Simulation summary

- TlCdSbBr6 in P312, neutral H interstitial, 27-atom cell: HSE theoretical max. energy gap near EF 1.835 eV, theoretical energy separation between the highest filled and lowest empty states 1.835 eV, total spin magnetic moment of the cell 1 Bohr magnetons, largest local magnetic moment (spin contribution) 0.467 Bohr magnetons
- Ti2Ni3Cu3 in R32, (10-10) facet, 7.8 Å thick: SOGGA (remark: doubtful: it includes the strain energy of another functional's geometry) surface energy γ 2.40 J/m2
- Sr2UCu2S5 in C2/m, neutral V_Cu, 30-atom supercell, referenced to the pure elements: SevenNet-l3i5 (machine-learned potential) E_f -0.10 eV
- L12 TaRh3: r²SCAN lattice parameter a 3.869 Å, theoretical density 14.04 g/cm3, mean NN distance 2.736 Å, average distance d_avg from Ta to the 12 nearest atoms 2.736 Å [measured: a = 3.86 Å (L1_2)]
- Cd2GeAs4 in Pnma, In substituting for Cd, 1 in 8: HSE theoretical max. energy gap near EF 0.588 eV, theoretical energy separation between the highest filled and lowest empty states 0.000 eV
- zinc metasilicate in R3m: MACE-MPA-0+D3(BJ) (machine-learned potential) average volume per atom 9.6 A^3/atom [measured: ZnSiO3 (C2/c): volume 11.05 Å³/atom (diffraction)]
- Zn2NBr in Pna21: PET-OMAD-S (machine-learned potential) formation energy -0.46 eV/atom
- MgCd3STe3 in R3m, (11-20) surface, 11.2 Å film: r2SCAN+SOC (remark: doubtful: it includes the strain energy of another functional's geometry) surface energy γ 0.28 J/m2